DFT results

- Pb5SnS4Se2 (P-3m1), (10-10) surface, 7.3 Å film: MS2 (remark: doubtful: it includes the strain energy of another functional's geometry) surface energy σ 0.4 J m-2
- Sc2In3N5 (R3m), neutral Sc vacancy (site 2 of 2), 30-atom cell, from the pure elements: DFT (PBEsol) formation energy 10.1 eV
- Ni<sub>3</sub>CoPt<sub>2</sub> (Pm, no. 6): PET-OMat-S (machine-learned potential) v<sub>t</sub> (polycrystal) 2.527 km s⁻¹, Debye temperature from elastic constants 361.6 K
- Zr<sub>3</sub>AlC<sub>2</sub> MAX phase, point defect Bi<sub>Zr</sub> (6-fold site), on 1 of 18 sublattice sites: r2SCAN meta-GGA unit-cell edge length a 3.358 Å, c-axis lattice parameter 20.04 Å, ⟨d<sub>NN</sub>⟩ (dopant site, 6-fold coordination) 2.558 Å, volume change per atom 1.920 %
- Ag2HPO4 (P3112), Cd substituting for Ag (5-fold site), 1 in 6: r2SCAN meta-GGA substitution energy -0.6 eV
- MnFe<sub>3</sub>Co<sub>2</sub>SnSi (P-4m2, no. 115): DFT (PBEsol) cell volume per atom 12 Å^3/atom
- CmCl<sub>3</sub> (P6<sub>3</sub>/m, no. 176): r2SCAN meta-GGA B<sub>0</sub> 41 GPa
- InSSb3SeTe4 (Pm, No. 6): HSE06+D3 average distance between S and its 3 nearest neighbours 2.658 Å, average distance between Se and its 3 nearest neighbours 2.757 Å
- Mg<sub>4</sub>ScRh<sub>5</sub> (P4/mmm, no. 123): DFT (PBEsol) B<sub>0</sub> 132 GPa
- CaN<sub>6</sub> (Fddd, no. 70), point defect Se<sub>N</sub> (2-fold site), on 1 of 36 sublattice sites: evGW0@r²SCAN calculated largest spacing between adjacent energy levels near the Fermi level 3.365 eV, calculated gap between the highest occupied and lowest unoccupied levels 3.365 eV
- Cu<sub>2</sub>InGaSe<sub>2</sub>Te<sub>2</sub>(100) surface (C2, no. 5), film 5.9 angstroms in thickness: PBEsol+D3 conduction band minimum below the vacuum level 3.8 eV
- aluminum nitride (F-43m, no. 216): HSE06 hybrid DFT v<sub>L</sub> (polycrystal) 10.85 km s⁻¹, v<sub>t</sub> (polycrystal) 6.304 km s⁻¹, Debye temperature from elastic constants 954.1 K [experiment: AlN (P63mc): longitudinal speed of sound 10.8 km/s, transverse speed of sound 6.4 km/s (from the single-crystal elastic constants); AlN (hexagonal, P63mc): Debye temperature 950 K (from elastic constants, from polycrystalline elastic constants)]